DFT results

According to r2SCAN+rVV10, quasi-harmonic to first order, Cs2Na2B10O17 [C2/c] has a r²SCAN orientation-averaged coefficient of linear thermal expansion at room temperature of 11.8 ppm/K, a thermodynamic Gruneisen parameter γ_th at room temperature from the r2SCAN meta-GGA of 0.63, an isochoric temperature derivative of pressure at room temperature from r2SCAN of 1.20 MPa/K, a coefficient of thermal expansion α_a in the a direction at room temperature calculated with r2SCAN of 10.1 ppm/K, a linear thermal expansion coefficient along the b axis at room temperature (r2SCAN) of 3.0 ppm/K and an α_c (300 K, r²SCAN) of 12.1 ppm/K.
According to r2SCAN, quasi-harmonic to first order, La₃AlO₆ [#36] has a r²SCAN orientation-averaged coefficient of linear thermal expansion at room temperature of 9.2 ppm/K, a mean α_L (r²SCAN, 300–1000 K) of 10.2 ppm/K, a thermodynamic Gruneisen parameter γ_th at room temperature from the r2SCAN meta-GGA of 1.56 and an isochoric temperature derivative of pressure at room temperature from r2SCAN of 3.33 MPa/K.
According to r2SCAN+rVV10, quasi-harmonic to first order, MgCdZn₂Te₄ [#121] has a r²SCAN orientation-averaged coefficient of linear thermal expansion at room temperature of 6.9 ppm/K, a mean α_L (r²SCAN, 300–1000 K) of 7.3 ppm/K, a thermodynamic Gruneisen parameter γ_th at room temperature from the r2SCAN meta-GGA of 0.73 and an isochoric temperature derivative of pressure at room temperature from r2SCAN of 0.94 MPa/K.
According to r2SCAN, quasi-harmonic to first order, La3Te4 [I-43d] has a r²SCAN orientation-averaged coefficient of linear thermal expansion at room temperature of 17.7 ppm/K, a thermodynamic Gruneisen parameter γ_th at room temperature from the r2SCAN meta-GGA of 2.17 and an isochoric temperature derivative of pressure at room temperature from r2SCAN of 2.74 MPa/K. In experiments on La3Te4 (I-43d), the Grüneisen parameter is 1.76 (295 K, experimental thermodynamic value from Delaire et al. 2009).
At the r2SCAN, quasi-harmonic to first order level, rock-salt DyP shows a r²SCAN orientation-averaged coefficient of linear thermal expansion at room temperature of 8.9 ppm/K, a mean α_L (r²SCAN, 300–1000 K) of 9.3 ppm/K, a thermodynamic Gruneisen parameter γ_th at room temperature from the r2SCAN meta-GGA of 1.44 and an isochoric temperature derivative of pressure at room temperature from r2SCAN of 2.42 MPa/K.
According to r2SCAN, quasi-harmonic to first order, HfTa₃Ga₂ [#42] has a r²SCAN orientation-averaged coefficient of linear thermal expansion at room temperature of 7.1 ppm/K, a mean α_L (r²SCAN, 300–1000 K) of 7.5 ppm/K, a thermodynamic Gruneisen parameter γ_th at room temperature from the r2SCAN meta-GGA of 1.68 and an isochoric temperature derivative of pressure at room temperature from r2SCAN of 3.85 MPa/K.
At the r2SCAN, quasi-harmonic to first order level, Ga₄SbAs₃ [#215] shows a r²SCAN orientation-averaged coefficient of linear thermal expansion at room temperature of 6.9 ppm/K, a mean α_L (r²SCAN, 300–1000 K) of 7.4 ppm/K, a thermodynamic Gruneisen parameter γ_th at room temperature from the r2SCAN meta-GGA of 0.84 and an isochoric temperature derivative of pressure at room temperature from r2SCAN of 1.35 MPa/K.
According to r2SCAN, quasi-harmonic to first order, boron subarsenide (B₆As) has a r²SCAN orientation-averaged coefficient of linear thermal expansion at room temperature of 3.2 ppm/K, a mean α_L (r²SCAN, 300–1000 K) of 5.6 ppm/K, a thermodynamic Gruneisen parameter γ_th at room temperature from the r2SCAN meta-GGA of 0.80 and an isochoric temperature derivative of pressure at room temperature from r2SCAN of 1.77 MPa/K. Measurements on it find a linear thermal expansion coefficient of 5.1 10⁻⁶/K (298 to 1280 K, synchrotron X-ray powder diffraction).